Simulation summary

PET-OMat-S (machine-learned potential) run on Pd4SiGe3 (P21/m) finished: volume = 16.2 Å^3/atom
RPBE run on beta-gallia (1 0 0), 17.9-Å-thick slab finished: EA = 4.78 eV [observed: electron affinity 4 eV (single crystal, (100) face, photoemission spectroscopy)]
RPBE run on TaNbPN (P1) (remark: doubtful: the gap is so narrow that the bands may be crossed or inverted) finished: theoretical VBM–CBM gap = 0.10 eV
GGA-PBEsol run on Ga5AsSb4 (1 0 0) (I-4), 9.5-Å-thick slab finished: ⟨d_NN⟩ = 2.611 Å, geometric slab thickness excluding atomic radii = 8.478 Å, shortest interatomic distance = 2.490 Å
MACE-MPA-0 (machine-learned potential) run on ThAgPO (P4/nmm), (100) surface, 4.0 Å film finished: surface energy σ = 0.96 J m-2
SevenNet-l3i5 (machine-learned potential) run on TaS2, neutral Ta vacancy in a sheet, 36-atom cell, Ta-rich finished: formation energy E_f = 4.52 eV
GGA-PBE run on ZnLa2TiO6 (R-3), neutral Zn-on-La antisite, 30-atom cell (remark: doubtful: the moment doesn't fit the electron count, so bands are partly filled on this k-mesh) finished: total spin moment per cell = 0.518 μB, maximum site-projected spin moment = 0.034 μB
PBE+D3(BJ) run on NbMoS2Se2 (P-6m2), arsenic atom occupying a selenium lattice site, 1 of 8 replaced finished: DOS within ~0.4 eV of E_F = 0.428 states/eV per atom